Simulation summary

GGA-PBEsol predicts that AsNTi2 (P63/mmc) (on the lattice of Ti2NP) has an electronic density of states near the Fermi level (within about 0.2 eV) of 0.322 states/eV per atom. LDA predicts that CaGe3Rh (I4mm) has an electronic density of states near the Fermi level (within about 0.2 eV) of 0.341 states/eV per atom. vdW-DF-cx gives Li2MgIn (Fm-3m) an electronic density of states near the Fermi level (within about 0.2 eV) of 0.311 states/eV per atom and a mean Fermi velocity ⟨v_F⟩ of 9.985 10⁵ m/s. optB86b-vdW gives PbSiGe6 (I-4) (+3% biaxial strain in the (001) plane) an electronic density of states near the Fermi level (within about 0.2 eV) of 0.071 states/eV per atom, a strain energy of 12.34 meV atom⁻¹ and an avg. in-plane stress (+ = tension) of 2.480 GPa. HSE06 predicts that Ir2MoV (P4/mmm) has an electronic density of states near the Fermi level (within about 0.2 eV) of 0.642 states/eV per atom and a mean Fermi velocity ⟨v_F⟩ of 6.002 10⁵ m/s. OFR2 gives Si6Ta2W (C222) an electronic density of states near the Fermi level (within about 0.2 eV) of 0.271 states/eV per atom. BLYP predicts that Mn3ZnC (Pm-3m) has an electronic density of states near the Fermi level (within about 0.2 eV) of 0.614 states/eV per atom, a spin polarization near the Fermi level of -63.07 % and a maximum atom-resolved spin moment of 2.453 μ_B. In the lab, Mn3ZnC (Pm-3m) shows an ordered moment of 1.3 μB (powder, for Mn, 295 K, neutron diffraction). BEEF-vdW predicts that Lu3S2 (R-3m) has an electronic density of states near the Fermi level (within about 0.2 eV) of 0.702 states/eV per atom. rev-vdW-DF2 predicts that Ca2Pd2Zn (Immm) has an electronic density of states near the Fermi level (within about 0.2 eV) of 0.395 states/eV per atom. LDA predicts that bcc K (-1% biaxial strain in the (001) plane) has an electronic density of states near the Fermi level (within about 0.2 eV) of 0.664 states/eV per atom, a mean Fermi velocity ⟨v_F⟩ of 8.612 10⁵ m/s, a direction-averaged Drude plasma frequency of 4.703 eV, an ab-plane unscreened plasma frequency of 4.705 eV, an intraband plasma frequency ω_p (E ∥ c) of 4.698 eV and a direction-averaged ρλ of 19.06 10⁻¹⁶ Ω m². Measurements on unstrained K (Im-3m) find a plasma energy of 3.9 eV. mBEEF predicts that AuTi7 (P4/mmm) has an electronic density of states near the Fermi level (within about 0.2 eV) of 1.439 states/eV per atom. rev-vdW-DF2 predicts that SnTaV2 (Cmcm) has an electronic density of states near the Fermi level (within about 0.2 eV) of 0.859 states/eV per atom. rSCAN predicts that Al3Ir2Rh (P4/mmm) (on the lattice of RhNi2Al3) has an electronic density of states near the Fermi level (within about 0.2 eV) of 0.178 states/eV per atom. r²SCAN gives CHf3N3V (Pmmm) (on the lattice of Hf3TiCN3) (remark: doubtful) an electronic density of states near the Fermi level (within about 0.2 eV) of 0.250 states/eV per atom and a maximum atom-resolved spin moment of 2.157 μ_B. PBEsol+SOC predicts that BaSiZn3 (R3m) (on the lattice of BaAu3Si) (remark: doubtful) has an electronic density of states near the Fermi level (within about 0.2 eV) of 0.573 states/eV per atom. r²SCAN gives CuGe2MnY (I-4m2) (+0.75% uniaxial strain along [110]) an electronic density of states near the Fermi level (within about 0.2 eV) of 0.398 states/eV per atom, a spin polarization near the Fermi level of -36.45 %, a maximum atom-resolved spin moment of 3.655 μ_B, a strain energy of 0.378 meV atom⁻¹ and a uniaxial stress (tension positive) of 0.967 GPa.